Computed values

In the lab, LiH (Fm-3m) shows a = 4.08 Å (NaCl type, 298 K). According to r²SCAN, NaCl-type lithium hydride (remark: doubtful) has a cell parameter a of 3.988 Å.

At the GGA-PBEsol level, the point defect N_Ge in rhombohedral Si₆C₅Ge (R3) (1/4 substitution) shows a cell parameter a of 5.493 Å, a unit cell dimension c of 15.66 Å, a mean dopant–neighbour distance over the 4 closest atoms of 1.935 Å and a relative change in mean atomic volume of -3.566 %.

At the r²SCAN level, the point defect In_Sn (site 1 of 2) in monoclinic Sn₂Si₃GeN₈ (Pm) (1/4 substitution) shows a cell parameter a of 7.908 Å, a lattice parameter b of 3.078 Å, a unit cell dimension c of 8.110 Å, a mean dopant–neighbour distance over the 4 closest atoms of 2.054 Å and a relative change in mean atomic volume of 0.232 %.

Experiment gives GeSe (Pnma) a = 10.842, b = 3.839, c = 4.395 Å (295 K, powder XRD, on the paper's own axes) and a density of 5.6 g/cm³ (orthorhombic, 298 K). At the rev-vdW-DF2 level, alpha-GeSe (Pnma) shows a cell parameter a of 11.12 Å, a lattice parameter b of 3.902 Å, a unit cell dimension c of 4.361 Å, a density of 5.324 g/cm^3, a ⟨dNN⟩ of 2.577 Å and an average layer spacing d_avg of 5.558 Å.

According to GGA-PBE, orthorhombic PdNiGe₂ (Pmn2₁) has a cell parameter a of 3.564 Å, a lattice parameter b of 5.616 Å, a unit cell dimension c of 6.080 Å, a density of 8.470 g/cm^3, a ⟨dNN⟩ of 2.436 Å and a shortest interatomic distance of 2.426 Å.

According to GGA-PBEsol, ReTe2 (Pa-3) has a cell parameter a of 6.478 Å.

According to GGA-PBEsol, a vanadium-on-Ta substitution in orthorhombic TaWSi₄ (Cmmm) (1/6 substitution) has a cell parameter a of 4.553 Å, a lattice parameter b of 7.943 Å, a unit cell dimension c of 4.549 Å, a mean dopant–neighbour distance over the 10 closest atoms of 2.587 Å and a relative change in mean atomic volume of -1.030 %.

According to r²SCAN, the point defect Au_Zn in cubic Cd₃ZnSe₄ (P-43m) (1/4 substitution) has a cell parameter a of 6.032 Å, a mean dopant–neighbour distance over the 4 closest atoms of 2.587 Å and a relative change in mean atomic volume of 0.706 %.